ScHfN (space group P3m1), neutral Sc vacancy, 27-atom cell, from the pure elements / optB88-vdW (remark: doubtful: it includes the strain energy of another functional's geometry) / defect formation energy: 3.33 eV
potassium hexafluoroiridate(V) (KIrF6) (space group #166) / mBEEF / maximum site-projected spin moment: 1.311 μB
Ti2TaRh3 (space group P4/mmm), neutral Ti-on-Rh antisite (next to 4 Rh and 8 Ti), 24-atom cell / DFT-r2SCAN / density of electronic states g(E) within roughly 0.4 eV on either side of the Fermi level: 0.840 states/eV per atom
ScNiAl4 (space group P21/m), Hg substituting for Al (4-fold site), 1 in 16 / DFT-PBEsol / density of electronic states g(E) within roughly 0.4 eV on either side of the Fermi level: 0.344 states/eV per atom
LaTeO4F (space group #12), neutral O vacancy defect (site 1 of 3), 28-site supercell / DFT-HSE06 / computed widest DOS gap near the Fermi level E_F: 4.244 eV / computed HOMO-LUMO gap: 4.244 eV
AuNaI3 (space group #12) / mBEEF / computed E_g (direct): 0.689 eV
WNi3 (space group I4/mmm), (100) surface, 7.1 Å film / DFT-r2SCAN / mean distance to the closest neighbouring atom: 2.444 Å / slab thickness d between the centres of the outermost atoms: 5.351 Å / shortest interatomic distance: 2.403 Å
SnRa2(111) slab (space group #225), d_slab = 19.6 Å / DFT-HSE06 / computed E_gap: 0.20 eV
Ga3AlAs3Sb (space group R3m), neutral Sb-on-As antisite (site 2 of 6), 48-atom cell / DFT-HSE06 / computed widest DOS gap near the Fermi level E_F: 0.478 eV / computed HOMO-LUMO gap: 0.478 eV
Co2VGe (space group #139) / DFT-r2SCAN / magnetization M: 0.75 μ_B/atom
YPd4Ga8 (space group C2/m), neutral Ga vacancy (14-fold site), 26-atom cell, from the pure elements / DFT-HSE06 (remark: doubtful: it includes the strain energy of another functional's geometry) / defect formation energy: 1.14 eV
CuNiHfMg (space group #216), Co substituting for Cu, substitution level 1/8 / mBEEF (remark: doubtful: it includes the strain energy of another functional's geometry) / substitution energy E_sub: -0.22 eV
W5Ta4(10-10) slab (space group #164), d_slab = 3.9 Å / DFT-HSE06 (remark: doubtful) / density of electronic states g(E) within roughly 0.2 eV on either side of the Fermi level: 0.675 states/eV per atom
ZrTl2Br6, (001) slab, approximately 12 Å thick, indexed in the unit cell of the ordered structure / DFT-HSE06 / computed E_gap: 3.52 eV
Al2ZnTa (space group #123), neutral Ta vacancy defect, 32-site supercell / DFT-r2SCAN / density of electronic states g(E) within roughly 0.4 eV on either side of the Fermi level: 0.285 states/eV per atom
NiZrSi (space group #44), Nb substituting for Zr (site 1 of 2), substitution level 1/8 / HSEsol / density of electronic states g(E) within roughly 0.4 eV on either side of the Fermi level: 0.427 states/eV per atom
ZrTi4 (space group I4/m) / PET-MAD-S 1.6 (machine-learned potential) / mean atomic volume: 18.9 A^3/atom
ScBaP2O8 (space group #164), Se substituting for P, substitution level 1/6 / PET-OMat-S (machine-learned potential) / substitution energy E_sub: 4.85 eV
PdRaO2 (space group #63), Se substituting for O, substitution level 1/16 / DFT (LDA) (remark: doubtful: it includes the strain energy of another functional's geometry) / substitution energy E_sub: 2.34 eV
Pd5CuAs (space group P4/mmm), Al substituting for As, 1 in 4 / DFT-PBEsol / density of electronic states g(E) within roughly 0.4 eV on either side of the Fermi level: 0.682 states/eV per atom
Zn6Au3Ca2 (space group #157), neutral Au vacancy defect, supercell size: 33 atoms, reference: pure elements / optB88-vdW (remark: doubtful: it includes the strain energy of another functional's geometry) / defect formation energy: 1.33 eV
Y5Ge3 (space group #193) / DFT-r2SCAN / density of electronic states g(E) within roughly 0.4 eV on either side of the Fermi level: 0.528 states/eV per atom
ZrP2O6F2, neutral F vacancy defect in a sheet, 33-site supercell / WC / net magnetic moment of the simulation cell (spin only): 1 μB / maximum site-projected spin moment: 0.268 μB
PdIrGe2(100) slab (space group #31), d_slab = 10.9 Å / DFT-HSE06 / workfunction: 4.64 eV
Al3Ga4As7 (space group #5), neutral Ga vacancy defect (site 1 of 2), 28-site supercell / DFT (LDA) (remark: doubtful: the moment doesn't fit the electron count, so bands are partly filled on this k-mesh) / net magnetic moment of the simulation cell (spin only): 0.544 μB / maximum site-projected spin moment: 0.139 μB
Cu4NiPd(101) slab (space group #123), d_slab = 10.2 Å / EAM (force field) / surface energy per unit area: 1.75 J/m²
Ga2TeSe (space group #62), 2D sheet, N = 2 layers / LDA (VWN) / computed E_gap: 1.07 eV [observed: GaTe0.5Se0.5 (alloy, monoclinic, C2/m): band gap 1.8 eV (nanostructure, photoluminescence)]
MgCd5S6 (space group P3m1), Se substituting for S (site 2 of 6), 1 in 18 / DFT-PBEsol / substitution energy E_sub: 0.20 eV
Au5In (space group P2/m), (110) surface, 8.5 Å film / WC (remark: doubtful: the cells may differ in a second way, such as a distortion that only some of them made, so their differences needn't come from the stated change) / density of electronic states g(E) within roughly 0.2 eV on either side of the Fermi level: 0.311 states/eV per atom
CuAu4Pd3 (space group #12) / DFT-PBEsol / Debye temperature (elastic): 223.4 K
Mo2V2S3Te5 (space group P3m1), neutral S vacancy (site 2 of 3), 36-atom cell / DFT-r2SCAN / density of electronic states g(E) within roughly 0.4 eV on either side of the Fermi level: 0.187 states/eV per atom / spin polarization P close to the Fermi level: 4.68 % / net magnetic moment of the simulation cell (spin only): 7.889 μB / maximum site-projected spin moment: 1.716 μB
Al2PtCo (space group #123) / DFT-PBEsol / mean atomic volume: 12.9 A^3/atom